Calculated properties

BaSn3O4, sheet by HSE06@PBE -> calculated minimum direct band gap 2.566 eV
BaSnTi2O6 (space group P4mm) by GW (G0W0 from PBE) -> calculated minimum direct band gap 3.644 eV
Fe2Co3Ni3 (space group Pmmm), -1.2% uniaxial strain along [100] by PBE -> V/N 11.0 Å³ per atom
Ag3Bi (space group Pm-3m) by PBE -> density of states within about 0.2 eV of the Fermi energy 0.294 states/eV per atom, Fermi-surface average of vF 11.01 10⁵ m/s
Ti2PbSnO6 (space group R-3) by PBE -> lowest q = 0 optical phonon frequency ν_opt (minus sign if imaginary) 24.73 cm^-1, ⟨ε∞⟩ 6.185, polarization-averaged long-wavelength refractive index 2.487, Δn (ne − no) -0.273
AgLiTa2S6 (space group Cmmm), at 4.5 GPa by PET-OMAD-S (machine-learned potential) -> V/N 18.7 Å³ per atom
Ru3Cu3Al2 (space group R-3m) by PBE -> magnetic moment per atom 0.28 μ_B/atom
TiN (space group P63/mmc), -1% uniaxial strain along [11-20] by MEAM (force field) -> V/N 9.6 Å³ per atom; vs lab value: unstrained TiN (Fm-3m): volume = 9.49 Å³/atom (diffraction)
GeCr2SiTe6 (space group R3) by LDA -> ΔHf -0.09 eV/atom
MgCu2Te2 (space group P-4m2) by r²SCAN -> ΔHf -0.34 eV/atom
Ni6InAs (space group P4/mmm), -1.2% biaxial strain in the (100) plane by PBEsol -> calculated band gap Eg 0.00 eV
Sn3C2Ge (space group Imm2) by PET-OMat-S (machine-learned potential) (remark: without LO-TO splitting) -> highest-frequency Γ mode without LO–TO splitting 535 cm^-1
GaAsSe2Te, ultrathin sheet by PBE (remark: doubtful) -> electron affinity 5.15 eV
Ni3Cu (space group I4/mmm), +3% uniaxial strain along [110] by SevenNet-l3i5 (machine-learned potential) -> E_strained − E_unstrained 5.572 meV/atom, longitudinal stress in uniaxial tension (+) or compression (−) 5.097 GPa
CrAlBr6, ultrathin sheet, on the lattice of CrFeBr6 by PBEsol -> magnetic moment per atom 0.38 μ_B/atom
V2CN (space group P4/mmm), -0.8% biaxial strain in the (110) plane by PET-OMat-S (machine-learned potential) -> V/N 8.8 Å³ per atom